Computed values

kappa-Co3AlC (space group Pm-3m, cubic) by r2SCAN meta-GGA → formation enthalpy -0.10 eV/atom
ZrTi2H4 (space group Fd-3m, cubic) by DFT (PBEsol) → total magnetic moment per atom 0.00 Bohr magnetons per atom
MoMnAs2 (001) (space group Pmn21, orthorhombic) by r2SCAN meta-GGA → surface energy per unit area 1.22 J/m²
Sr3GeBr2 (space group Immm, orthorhombic) by r2SCAN meta-GGA → formation enthalpy -1.55 eV/atom
AcBiSe (space group P4/nmm, tetragonal) by r2SCAN+rVV10 → mass density 9.00 g/cm³, signed distance to the hull of all other phases (positive above) -83 meV atom⁻¹, cohesive energy (E_coh) 4.71 eV/atom, total density of states (TDOS) at EF 0.10 per eV per atom
Pm2RhSi3 (space group P6/mmm) by r2SCAN meta-GGA → formation enthalpy -0.99 eV/atom
ZnGaAlO4 (013) (space group Imma, orthorhombic) by r2SCAN+rVV10 (remark: may be polar) → surface energy per unit area 1.96 J/m²
TiRh2Cu (space group P4/mmm, tetragonal) by a learned potential, at 300 K with vibrations, on a structure that the potential relaxed and DFT didn't → V(300 K) from an ML potential including phonons 13.50 Å^3/atom
klockmannite copper(II) selenide by r2SCAN meta-GGA → V/N 19.9 Å^3/atom; vs experiment: volume 19.31 Å³/atom (diffraction)
Ni2Ge3O8 (space group Cmce, orthorhombic) by LDA+U, by the generalised Bloch theorem → spin-spiral energy gain over the lowest collinear state from the generalized Bloch theorem 0.5 meV per magnetic atom, pitch length of the magnetic spiral calculated with the generalized Bloch theorem 17 Å
Sn3Se4 (space group R-3m) by r2SCAN+rVV10 → shear elastic modulus 14 GPa, modulus of elasticity 38 GPa
ScAsO3 (space group R3m, rhombohedral) by r2SCAN meta-GGA → bulk modulus B0 93 GPa
TiMn6Al5 (space group Immm, orthorhombic) by r2SCAN meta-GGA → total magnetic moment per atom 1.52 Bohr magnetons per atom
cadmium chromium selenide spinel by r2SCAN meta-GGA → bulk modulus B0 73 GPa; vs experiment: bulk modulus 81 GPa (powder, 300 K, synchrotron XRD in helium)
Zr3TiFe8 (space group R3m, rhombohedral) by r2SCAN meta-GGA → total magnetic moment per atom 1.17 Bohr magnetons per atom
FeB-type zirconium monogermanide by derived from r2SCAN and from the RPA on formation and cohesion (on r2SCAN's orbitals) → RPA heat of formation per unit volume 7.35 kJ/cm³
half-Heusler ScRhTe, start: HSE06 by G0W0 from HSE06 (with r2SCAN's spin-orbit coupling added) → spin-orbit-corrected minimum direct gap from HSE06-based G₀W₀ 0.83 eV, difference between the lowest direct and fundamental band gaps (E_dir − Eg) from G₀W₀ on top of HSE06, including SOC 0.00 eV
Sc4NiAu3 (space group P4/mmm, tetragonal) by r2SCAN meta-GGA → bulk modulus B0 116 GPa
CaIn2F4 (space group I4/mmm) by HSE06 hybrid DFT → theoretical bandgap energy 1.93 eV
SrMnP2O7 (strontium manganese pyrophosphate) (space group P21/c, monoclinic) by r2SCAN+U → V/N 13.2 Å^3/atom
MnF2 (space group Pbcn), (010) surface by r2SCAN+U → surface energy per unit area 0.61 J/m²
KHCO3 (space group P21/c) by HSE06 hybrid DFT → theoretical bandgap energy 7.20 eV
Ni2SnP (space group Pnma, orthorhombic) by PBEsol+DMFT at 600 K with a fixed double counting → magnetic-ion share of the DMFT DOS at the gap edge where that share is smaller (0 if gapless or if a wide band sets the gap) 0.00 %
CaB2C2 (space group I4/mcm), (001) surface by r2SCAN+rVV10 → surface energy per unit area 1.57 J/m²